Computed values

At the r²SCAN+rVV10, for the best-conducting or the mean polarisation level, YSnTe2Se2 (P4/nmm, No. 129) (remark: above a zero of ε1 at 1.68 eV that is too damped to count) shows an energy of the lowest plasmon for the best-conducting or the mean polarisation of 16.83 eV.

At the DFT-r2SCAN level, hexagonal La(OH)3 shows a highest vibration at Γ, without the longitudinal shift of 3795 cm⁻¹, a frequency of the strongest infrared line of 115 cm⁻¹, a share of the strongest infrared line in the strength of all of 44 %, a strength of the strongest infrared line of 1310 km/mol per formula unit and a strength per volume of all the infrared lines of 41.46 km/mol per Å³. When it is measured, the highest zone-centre phonon is 3616 cm⁻¹ (hexagonal, powder, FT-IR).